Q: What does SCAN give for Ga2TeSe in P63mc?
A: The calculated band gap is 0.82 eV.
As measured, GaTe0.5Se0.5 (alloy, monoclinic, C2/m) has a band gap of 1.8 eV (nanostructure, photoluminescence).

Task: estimate the DFT-LDA result for a sheet of skippenite (Bi2Se2Te) in R-3m (1 layer).
Answer: directional harmonic mean hole mass ⟨1/m_h*⟩⁻¹ 0.670 mₑ

Q: What does GGA-PBE give for a (110)-cut slab of BeFeNiSi (ca. 8 Å thick, outermost beryllium exchanged for magnesium) (remark: doubtful)?
A: The net magnetic moment μ is 0.14 μ_B/atom.

Q: What does GGA-PBE give for ZnO (10-10) (film 11.2 angstroms in thickness)?
A: The CBM depth below vacuum is 4.86 eV.
Experiment gives the (10-10) surface of ZnO (P63mc) an electron affinity of 4.6 eV ((10-10) face).

Q: What does r²SCAN give for a neutral missing Ga atom (v_Ga) in D019 Ti3Ga in P63/mmc (24-atom host supercell)?
A: The calculated highest occupied to lowest unoccupied eigenvalue gap is 0.000 eV.

Q: What does GGA-PBE give for a neutral missing Hf atom (v_Hf) in rock-salt HfN (32-atom host supercell)?
A: The mean density of states in a window of roughly ±0.4 eV centred on E_F is 0.280 states/eV per atom.

Q: What does GGA-PBEsol give for a substitutional Zn impurity at the Au site (Zn_Au) in Ni7Au in Fm-3m (1 of 4 replaced) (remark: doubtful)?
A: The spin polarization P close to the Fermi level is -57.18 % and the total magnetic moment per cell is 14.54 μB.

Task: estimate the MACE-MPA-0 (machine-learned potential) result for ordered W0.5Mo0.5B in I-4m2.
Answer: lowest Γ-point phonon frequency excluding acoustic modes (imaginary reported as negative) 133.5 cm^-1

Task: estimate the GGA-PBE result for Mg2Si in Fm-3m.
Answer: bulk modulus 55 GPa
Experimentally, it has a bulk modulus of 55 GPa.

Task: estimate the MACE-MPA-0 (machine-learned potential) result for rutile-type CoF2 (001) (film 4.8 angstroms in thickness).
Answer: surface energy γ 0.74 J/m²

Task: estimate the GGA-PBEsol result for 2H-BaMnO3 in P63/mmc (remark: not the ground state).
Answer: calculated band gap 0.18 eV

Task: estimate the r²SCAN+D3(BJ) result for ordered W0.75Mo0.25STe0.5Se0.5 in Pm.
Answer: directional harmonic mean hole mass ⟨1/m_h*⟩⁻¹ 0.942 mₑ and ΔE_mix vs. Pm W3MoS4Se4 and Pm W3MoS4Te4 -0.447 meV per atom

Task: estimate the DFT-LDA result for the (111) surface of Ru in Fm-3m (11.0 Å film).
Answer: mean density of states in a window of roughly ±0.2 eV centred on E_F 1.297 states/eV per atom

Q: What does DFT-LDA give for Nb2CO (11-20) in P-6m2 (film 6.0 angstroms in thickness)?
A: The mean density of states in a window of roughly ±0.2 eV centred on E_F is 0.719 states/eV per atom.

Q: What does r²SCAN+rVV10 give for ordered MoS1.5Se0.5 in P-3m1?
A: The calculated max. energy gap near E_F is 0.503 eV and the calculated highest occupied to lowest unoccupied eigenvalue gap is 0.503 eV.
Experiment gives MoS1.5Se0.5 (alloy, P63/mmc) an optical gap of 1.79 eV (1 layer, photoluminescence).

Q: What does GGA-PBE give for A15 V3Sn (remark: doubtful)?
A: The mean density of states in a window of roughly ±0.4 eV centred on E_F is 1.226 states/eV per atom.

Q: What does GGA-PBE give for Li2SnN2 (10-11) in P-3m1 (film 7.6 angstroms in thickness)?
A: The calculated band gap is 1.21 eV.

Task: estimate the GGA-PBE result for a (001)-cut slab of SnO2 (around 8 Å in thickness).
Answer: valence band maximum below the vacuum level 6.43 eV

Q: What does GGA-PBEsol give for CrTiHfN3 (010) in Imm2 (film 6.5 angstroms in thickness)?
A: The calculated band gap is 0.00 eV.

Task: estimate the PBE+D3(BJ) result for Cu2TeS2Se2 in Fmm2.
Answer: volume per atom 22.8 Å3/atom

Q: What does HSE06@PBE give for a neutral Mo-on-W antisite in a sheet of WMo2S6 (36-atom cell)?
A: The CBM depth below vacuum is 3.71 eV.

Q: What does B3LYP give for a neutral missing Cd atom (v_Cd) (4-fold site) in Cd2AsI in R3m (28-atom host supercell)?
A: The total magnetic moment per cell is 2 μB and the highest spin magnetic moment among all atomic sites is 0.236 μB.

Q: What does PBEsol+D3(BJ) give for corundum-type In2O3 in R-3c?
A: The formation enthalpy is -1.71 eV atom⁻¹.
Experiment gives it a formation enthalpy of -925.92 kJ/mol (α, 298 K).

Task: estimate the r²SCAN+D3(BJ) result for the (101) surface of β-BaZn2As2 in I4/mmm (11.7 Å film) (remark: doubtful: it includes the strain energy of another functional's geometry).
Answer: surface energy γ 0.82 J/m²